crystal, symmetry, system, functional, calculated band gap [eV], expt.
Ti₄VN₄, "I4/m, No. 87", -, HSE06 hybrid DFT, 0.0, -
TeAsCl, "C2/m, No. 12", -, evGW0@r2SCAN, 1.0, -
CuAg₃Hg₂Si₂S₈, "P1, No. 1", under 1.5 GPa, HSE06 hybrid DFT, 1.7, -
Nb₆C₅As, "P3̄1m, No. 162", -, DFT-LDA, 0.0, -
HfMnIr, "Imma, No. 74", -, PBEsol+DMFT, 0.0, -
LiFeP, "P4/nmm, No. 129", under 1.5 GPa, PBEsol+DMFT, 0.0, -
La₂NiAl₄Ge₂, "I4/mmm, No. 139", +2.4% (100) biaxial strain, HSE06 hybrid DFT, 0.0, -
InAl4P4Sb, Imm2, -, HSE06 hybrid DFT, 0.8, -
In₆AlP₃As₄, "R3m, No. 160", -, DFT-LDA, 0.0, -
Ta₄VW, "C2/m, No. 12", shear strain of +1.5% between the [010] and [001] directions, DFT-LDA, 0.0, -
CuSiSbS, R3m, -, HSE06 hybrid DFT, 1.1, -
Mg₂ZnHg₃O₆, "C2/m, No. 12", -, HSE06 hybrid DFT, 2.9, -
MnFe₂Sn, "P4/mmm, No. 123", -, AM05+SOC, 0.0, -
LaScPd₂InGa, "P2₁/m, No. 11", -, DFT (PBEsol), 0.0, -
cubic CaF₂, -, under uniaxial strain of -0.5% in the [111] direction, DD-r2SCANH, 12.7, unstrained CaF2 (Fm-3m): band gap 12.0 eV (approximate value)
SrCuTe₂, "Cmcm, No. 63", -, N12, 0.0, -
ScGe₂BiTe₅, "P3m1, No. 156", "under biaxial strain of -3% in the (0001) plane, other dimensions fixed", r2SCAN+rVV10, 0.5, -
VFe₂Al, "Fm3̄m, No. 225", +0.5% (001) biaxial strain, SCAN, 0.3, -
Co₂NiAl₅, "R3̄m, No. 166", -, DFT (PBEsol), 0.0, -
VCrP, P-31m, -, HSE06 hybrid DFT, 0.0, -
Mn₂CoInN, "P4/mmm, No. 123", -1% (001) biaxial strain, HSE06 hybrid DFT, 0.0, -
MgBe₂Zn₂S₅, "R3m, No. 160", "under biaxial strain of -3% in the (101̄0) plane, other dimensions fixed", HSE06 hybrid DFT, 3.7, -
IrRhCoCu, P3m1, -, DFT-LDA, 0.0, -
Zr₂PtS₆, "P3̄1m, No. 162", "under biaxial strain of +2% in the (0001) plane, other dimensions fixed", M06-2X, 4.4, -
MgGeF₆, "P3̄1c, No. 163", -, HSEsol, 8.4, -
KNa₂VSe₄, "I4̄2m, No. 121", -, N12-SX, 2.0, -
Pd₂Se₃, "R3̄m, No. 166", under 3 GPa, HSE06 hybrid DFT, 0.0, -
C₃₂H₂₂Br₂O₂, "P1̄, No. 2", -, HISS, 4.1, -
TaFe₄Au, "F4̄3m, No. 216", -, HSE06 hybrid DFT, 0.0, -
CdMnSSe, "Pmm2, No. 25", alternating spin-up and spin-down (010) planes, r2SCAN meta-GGA, 1.3, -
BaCa₃Rh₆Cu₂, "R3m, No. 160", under uniaxial strain of -2.4% in the [0001] direction, HSE06 hybrid DFT, 0.0, -
CdZn₄Se₅, "I4̄m2, No. 119", -, HSE06 hybrid DFT, 2.1, "Cd0.2Zn0.8Se (alloy, zincblende, F-43m): band gap 2.37 eV (film, 300 K, spectroscopic ellipsometry)"